DFT results

Crystal, Symmetry, System, observed, Theory, Result
InSe, P21/c, -, InSe (layered): smallest direct gap 1.42 eV (optical), hybrid DFT (HSE06), calculated lowest direct bandgap 1.21 eV
IrPt2B2H, P63/mmc, no spin, -, DFT (r2SCAN), mass per unit volume 15.74 g/cm³; cohesive energy 5.37 eV atom⁻¹; electronic density of states at the Fermi level N(EF) 0.13 per eV per atom
orthorhombic MnFeGaO4, Imma, -, "MnFeGaO4 (spinel, Fd-3m): saturation moment per atom 0.0786 μB (slowly cooled)", r²SCAN+U, net magnetic moment μ 0.00 μB/atom
orthorhombic LiCoNbO4, Imma, -, -, r²SCAN+U, calculated lowest direct bandgap 1.87 eV
hexagonal TiMn6Ga2Ge4, P6/mmm, -, -, DFT (r2SCAN), mass per unit volume 7.34 g/cm³; cohesive energy 3.68 eV atom⁻¹; electronic density of states at the Fermi level N(EF) 0.373 per eV per atom
tetragonal RbCo2O4, I-4, -, -, hybrid DFT (HSE06), calculated band gap 2.47 eV
PaNS, P4/nmm, no spin, -, r²SCAN+rVV10, formation energy -2.17 eV atom⁻¹
monoclinic (NH2S2Cl)2(S2Cl2)(Cl2)2, C2, -, -, r²SCAN+rVV10, atomic volume 21.8 Å³/atom
monoclinic ordered InTe0.5S0.5, Cm, -, -, r²SCAN+rVV10, shear modulus 12.7 GPa; E 32.3 GPa
NaMn4O8, C2/m, -, -, DFT (r2SCAN), atomic volume 12.4 Å³/atom
monoclinic KReCl5, C2/c, -, -, DFT (r2SCAN), mass per unit volume 3.29 g/cm³; formation energy with respect to competing phases 89 meV per atom; cohesive energy 3.35 eV atom⁻¹
titanite-type MnSi2O5, -, -, -, hybrid DFT (HSE06), atomic volume 9.8 Å³/atom
rhombohedral VO (vanadium(II) oxide), R-3m, -, -, PBE+U, max. atomic moment 2.15 μB; μ0M 0.00 T; magnetic energy difference ΔE = E_other − EFM (lowest-energy other order) -399 meV per magnetic atom
rhombohedral Sr2BN2Br, R-3m, -, Sr2BN2Br (trigonal): density 3.77 g/cm³ (X-ray density), hybrid DFT (HSE06), calculated lowest direct bandgap 4.02 eV; mass per unit volume 3.73 g/cm³; formation energy with respect to competing phases -52 meV per atom
orthorhombic Ca2AgO3, Immm, -, -, DFT (r2SCAN), atomic volume 13.7 Å³/atom
trigonal FeBe2P2, P-3m1, -, -, DFT (PBE), formation energy -0.13 eV atom⁻¹
tetragonal GdGa6, P4/nbm, -, -, DFT (r2SCAN), atomic volume 19.1 Å³/atom
tetragonal V3WMn8Al2Si2, P4/mmm, -, -, DFT (PBEsol), compression modulus 249 GPa
LiMnTe2, Pnnm, -, -, DFT (r2SCAN), mass per unit volume 5.44 g/cm³; cohesive energy 3.06 eV atom⁻¹; electronic density of states at the Fermi level N(EF) 0.183 per eV per atom
Ba2Fe2OS2F2, I4/mmm, -, volume 18.03 Å³/atom (diffraction), DFT (r2SCAN), atomic volume 18.0 Å³/atom
ScVSi, P4/nmm, -, -, DFT (r2SCAN), max. atomic moment 0.22 μB; μ0M 0.14 T; Fermi-level spin polarization magnitude 27 %; magnetic energy difference ΔE = E_other − EFM (lowest-energy other order) 6 meV per magnetic atom
AgNi2Cl7, P2/c, -, -, DFT (r2SCAN), mass per unit volume 3.03 g/cm³; formation energy with respect to competing phases 72 meV per atom; cohesive energy 2.87 eV atom⁻¹
trigonal MnBe5, P-3m1, -, -, DFT (r2SCAN), net magnetic moment μ 0.00 μB/atom
perovskite-type rubidium niobate, Amm2, -, "volume 13.63 Å³/atom (300 K, diffraction)", r²SCAN+rVV10, atomic volume 13.5 Å³/atom